{"compound": "Ba2Zn3Se5", "space_group": "Cmc21", "method": "the learned potential PET-MAD, at its own relaxed structure and not DFT's", "volume in a learned potential, at its own relaxed structure [Å³ per atom]": 29.06, "formation energy in a learned potential, at its own relaxed structures [eV per atom]": -1.399, "energy above rivals in a learned potential, at its own relaxed structures [meV per atom]": 99}
{"compound": "V5Ge3", "space_group": "I4/mcm", "method": "the learned potential PET-OMATPES, at its own relaxed structure and not DFT's", "volume in a learned potential, at its own relaxed structure [Å³ per atom]": 13.84, "formation energy in a learned potential, at its own relaxed structures [eV per atom]": -0.370, "energy above rivals in a learned potential, at its own relaxed structures [meV per atom]": 53, "measured": "formation enthalpy = -331.8 kJ/mol (tetragonal, 298 K); V5Ge3 (P63/mcm): volume = 14.23 Å³/atom (diffraction)"}
{"compound": "ZrSi2N4", "space_group": "P4122", "method": "the learned potential PET-MAD, at its own relaxed structure and not DFT's", "volume in a learned potential, at its own relaxed structure [Å³ per atom]": 10.04, "formation energy in a learned potential, at its own relaxed structures [eV per atom]": -1.044, "energy above rivals in a learned potential, at its own relaxed structures [meV per atom]": 411}
{"compound": "TiGa2", "space_group": "I4/mmm", "method": "the learned potential PET-MAD, at its own relaxed structure and not DFT's", "volume in a learned potential, at its own relaxed structure [Å³ per atom]": 15.79, "formation energy in a learned potential, at its own relaxed structures [eV per atom]": -0.234, "energy above rivals in a learned potential, at its own relaxed structures [meV per atom]": 264}
{"compound": "InW3O9", "space_group": "P1", "method": "the learned potential PET-MAD, at its own relaxed structure and not DFT's", "volume in a learned potential, at its own relaxed structure [Å³ per atom]": 13.94, "formation energy in a learned potential, at its own relaxed structures [eV per atom]": -2.177, "energy above rivals in a learned potential, at its own relaxed structures [meV per atom]": 4}
{"compound": "P3N4", "space_group": "C2/m", "method": "the learned potential PET-MAD, at its own relaxed structure and not DFT's", "volume in a learned potential, at its own relaxed structure [Å³ per atom]": 11.54, "formation energy in a learned potential, at its own relaxed structures [eV per atom]": -0.239, "energy above rivals in a learned potential, at its own relaxed structures [meV per atom]": 132}
{"compound": "LaV2Ag", "space_group": "P21/m", "method": "the learned potential PET-OMATPES, at its own relaxed structure and not DFT's", "volume in a learned potential, at its own relaxed structure [Å³ per atom]": 21.20, "formation energy in a learned potential, at its own relaxed structures [eV per atom]": -0.100, "energy above rivals in a learned potential, at its own relaxed structures [meV per atom]": 39}
{"compound": "PtP2", "space_group": "Pnnm", "method": "the learned potential PET-MAD, at its own relaxed structure and not DFT's", "volume in a learned potential, at its own relaxed structure [Å³ per atom]": 16.07, "formation energy in a learned potential, at its own relaxed structures [eV per atom]": -0.754, "energy above rivals in a learned potential, at its own relaxed structures [meV per atom]": 38, "measured": "PtP2 (Pa-3): volume = 15.40 Å³/atom (diffraction)"}